Computed values

cubic F₆K₂Si / r²SCAN / average volume per atom 14.4 Å³ per atom [measured: volume = 14.99 Å³/atom (diffraction)]
IrPSe [No. 198] / HSE / average volume per atom 16.2 Å³ per atom
AgAl₂F₁₂LiNa₄ [No. 146] / r²SCAN / optical permittivity ε_opt 2.01 / frequency of the lowest-lying optic mode at the zone centre 55 1/cm / ω_max(Γ) with LO–TO splitting 676 1/cm / mean infrared-active phonon frequency 104 1/cm
MoNb₆PbZr₂ [No. 123] / r2SCAN with the coupling to phonons / r2SCAN Sommerfeld coefficient 47.29 mJ/(mol K²)
Sr2La2Ge2O9 [P21/c], temperature: 300 / r²SCAN / fractional four-phonon contribution to the inverse lifetime of heat-carrying phonons at 300 K from Boltzmann transport theory at the r2SCAN level 13.0 % / phonon mean-free-path at a normalised accumulated thermal conductivity of 0.5 at 300 K (Peierls–Boltzmann equation, r²SCAN) 32.4 nm
Au₂BaO₄ [No. 88] / B3LYP / average volume per atom 15.9 Å³ per atom [measured: volume = 15.14 Å³/atom (diffraction)]
ordered KTe₀.₅Se₀.₅ [No. 157] / r2SCAN with independent particles and HSE06's gap / difference in optical absorption threshold between polarizations 0.10 eV / IPA optical dielectric constant 4.36 / theoretical maximum solar cell efficiency for a film 500 nm thick 2.8 % / absorption coefficient at 589 nm 0.14 per μm
ZrNH [P-62m] / r²SCAN / average volume per atom 9.1 Å³ per atom
LiS₄Sb₂ [No. 227] / r2SCAN+rVV10, from the Fermi surface / average plasma frequency 2.34 eV
BeCN₂ [No. 122] / r2SCAN+rVV10 / calculated energy gap 4.82 eV
ordered LiTa₀.₁₂₅Nb₀.₈₇₅O₃ [No. 146] / HSE / calculated energy gap 5.04 eV
Rh₂Y₂Zr₃ [No. 15] / r²SCAN / average volume per atom 23.2 Å³ per atom
CaBeO2 [P3121] / r²SCAN / bulk modulus B 144 GPa
O₄Rb₄Sn [No. 2], start: r²SCAN / GW (G₀W₀@r2SCAN) / calculated energy gap 4.73 eV
CoFeNi₂ [No. 59] / r²SCAN / maximum local magnetic moment 2.97 Bohr magnetons / μ_0M_s 1.56 T / spin polarization ratio at the Fermi energy (absolute value) 41 % / energetic preference for ferromagnetism over the lowest-lying alternative ordering 86 meV per magnetic atom
MnO₆Ti₂ [No. 58] / HSE / calculated smallest direct gap 2.63 eV
B₂CoRu [No. 31] / r2SCAN, with independent particles / film k at 193 nm 2.01 / 193 nm refractive index (RI) of the film 1.96
rock-salt MgSe [Fm-3m] / r2SCAN+rVV10 / average volume per atom 20.2 Å³ per atom
Fe₂Ge₃ [No. 116] / HSE / calculated smallest direct gap 0.41 eV
Ga₄GeSb₂Se [No. 121] / r2SCAN+rVV10 / lattice thermal conductivity along the most conductive direction at 300 K (BTE, r2SCAN) 10.20 W/m-K
ScHfB4 [C2/m], (001) surface / GGA-PBEsol / vacuum work function 4.02 eV
As₂Rb₂Zr [No. 132] / HSE06 with spin-orbit coupling / difference between the direct and fundamental band gaps (HSE06+SOC) 0.00 eV / spin–orbit lowering of the HSE06 gap Eg 0.00 eV
La₂PbSe [No. 123], wavelength: 633, thickness: 10 / r²SCAN / minimum plasma frequency over polarization directions 2.07 eV / ratio of the second-largest to the largest principal plasma energy 1 / reflectance (633 nm) 34 % / localized surface plasmon resonance quality factor −ε1/ε2 at 633 nm 0.00 / CIELAB lightness 64 / CIE a* 1
Ba₂F₉NTi₂ [No. 3] / r2SCANh / calculated smallest direct gap 4.51 eV / density ρ 4.67 g/cm3